r2SCAN+U gives CoTiO3 (R-3) a highest mode slope of 3.5 cm-1/GPa, a highest mode Gruneisen parameter of 0.97, a least Gruneisen parameter of modes from 50 cm-1 of 0.79 and a bulk modulus of 191 GPa.
r²SCAN gives Y3Co2Ge4 (C2/m) a highest mode slope of 4.5 cm-1/GPa, a highest mode Gruneisen parameter of 1.56, a least Gruneisen parameter of modes from 50 cm-1 of 0.9 and a bulk modulus of 97 GPa.
r²SCAN gives CsBrF4 (Immm) a highest mode slope of 5.6 cm-1/GPa, a highest mode Gruneisen parameter of 0.19, a least Gruneisen parameter of modes from 50 cm-1 of -0.04 and a bulk modulus of 18 GPa.
r²SCAN gives L21 Rh2CuSn a highest mode slope of 2.4 cm-1/GPa, a highest mode Gruneisen parameter of 2.30, a least Gruneisen parameter of modes from 50 cm-1 of 2.24 and a bulk modulus of 199 GPa.
r²SCAN gives ScNiAl2 (Cmcm) a highest mode slope of 4.5 cm-1/GPa, a highest mode Gruneisen parameter of 1.35, a least Gruneisen parameter of modes from 50 cm-1 of 1.05 and a bulk modulus of 113 GPa.
r2SCAN+rVV10 predicts that ordered Cs0.5Li0.5Cl (P4/nmm) has a highest mode slope of 14.4 cm-1/GPa, a highest mode Gruneisen parameter of 0.82, a least Gruneisen parameter of modes from 50 cm-1 of 0.52 and a bulk modulus of 22 GPa.
r²SCAN predicts that TiFe6Ge6 (P6/mmm) has a highest mode slope of 5.2 cm-1/GPa, a highest mode Gruneisen parameter of 2.18 and a bulk modulus of 141 GPa.
r²SCAN predicts that LaNiIn4 (Cmcm) has a highest mode slope of 4.9 cm-1/GPa, a highest mode Gruneisen parameter of 1.61, a least Gruneisen parameter of modes from 50 cm-1 of 1.2 and a bulk modulus of 71 GPa.
r²SCAN gives CsNa3Li12Ge4O16 (I4/m) a highest mode slope of 6.8 cm-1/GPa, a highest mode Gruneisen parameter of 0.62, a least Gruneisen parameter of modes from 50 cm-1 of -0.2 and a bulk modulus of 71 GPa.
r2SCAN+rVV10 gives Cd2SnGeAs4 (I-4) a highest mode slope of 6.5 cm-1/GPa, a highest mode Gruneisen parameter of 1.52, a least Gruneisen parameter of modes from 50 cm-1 of -0.2 and a bulk modulus of 61 GPa.
r²SCAN predicts that Ca2HfO4 (Pbam) has a highest mode slope of 4.0 cm-1/GPa, a highest mode Gruneisen parameter of 0.81, a least Gruneisen parameter of modes from 50 cm-1 of 0.6 and a bulk modulus of 135 GPa.
r²SCAN gives Ca4YO(BO3)3 (Cm) a highest mode slope of 5.2 cm-1/GPa, a highest mode Gruneisen parameter of 0.42, a least Gruneisen parameter of modes from 50 cm-1 of -0.4 and a bulk modulus of 109 GPa.
r²SCAN predicts that Co2Al5 (P63/mmc) has a highest mode slope of 4.4 cm-1/GPa, a highest mode Gruneisen parameter of 1.29, a least Gruneisen parameter of modes from 50 cm-1 of 0.77 and a bulk modulus of 138 GPa.
r²SCAN gives Sr4Hf3O10 (I4/mmm) a highest mode slope of 7.3 cm-1/GPa, a highest mode Gruneisen parameter of 1.44, a least Gruneisen parameter of modes from 50 cm-1 of -1.76 and a bulk modulus of 153 GPa.
r2SCAN+rVV10 gives ordered MgTe0.75Se0.25 (P-4m2) a highest mode slope of 6.9 cm-1/GPa, a highest mode Gruneisen parameter of 0.95, a least Gruneisen parameter of modes from 50 cm-1 of -1.1 and a bulk modulus of 41 GPa.
r2SCAN+rVV10 gives SbSiSe3 (R-3) a highest mode slope of 2.4 cm-1/GPa, a highest mode Gruneisen parameter of 0.11, a least Gruneisen parameter of modes from 50 cm-1 of 0.1 and a bulk modulus of 25 GPa.
r²SCAN gives tetragonal LaVO4 a highest mode slope of 6.1 cm-1/GPa, a highest mode Gruneisen parameter of 0.76, a least Gruneisen parameter of modes from 50 cm-1 of -10.1 and a bulk modulus of 111 GPa. Experimentally, LaVO4 (I41/amd) has a bulk modulus of 93 GPa (nanostructure, high-pressure XRD).
r²SCAN predicts that Ti4GeC3 MAX phase has a highest mode slope of 3.6 cm-1/GPa, a highest mode Gruneisen parameter of 1.04, a least Gruneisen parameter of modes from 50 cm-1 of 1.03 and a bulk modulus of 200 GPa.
r²SCAN gives ZnAlPS (R3m) a highest mode slope of 6.9 cm-1/GPa, a highest mode Gruneisen parameter of 1.25, a least Gruneisen parameter of modes from 50 cm-1 of -0.9 and a bulk modulus of 83 GPa.
r²SCAN gives WRu7 (P-6m2) a highest mode slope of 2.0 cm-1/GPa, a highest mode Gruneisen parameter of 2.78, a least Gruneisen parameter of modes from 50 cm-1 of 1.9 and a bulk modulus of 334 GPa.
r²SCAN predicts that MnPdAs (P-62m) has a highest mode slope of 3.8 cm-1/GPa, a highest mode Gruneisen parameter of 2.02, a least Gruneisen parameter of modes from 50 cm-1 of 1.2 and a bulk modulus of 119 GPa.
r²SCAN gives Ti3AlC2 MAX phase a highest mode slope of 3.6 cm-1/GPa, a highest mode Gruneisen parameter of 0.91, a least Gruneisen parameter of modes from 50 cm-1 of 0.91 and a bulk modulus of 168 GPa. Measurements on it find a bulk modulus of 165 GPa (295 K).
r²SCAN predicts that NiTi2S4 (C2/m) has a highest mode slope of 5.6 cm-1/GPa, a highest mode Gruneisen parameter of 1.14, a least Gruneisen parameter of modes from 50 cm-1 of 0.89 and a bulk modulus of 79 GPa.
r²SCAN predicts that Ca3Ga2Si3O12 garnet has a highest mode slope of 4.9 cm-1/GPa, a highest mode Gruneisen parameter of 0.81, a least Gruneisen parameter of modes from 50 cm-1 of 0.5 and a bulk modulus of 164 GPa.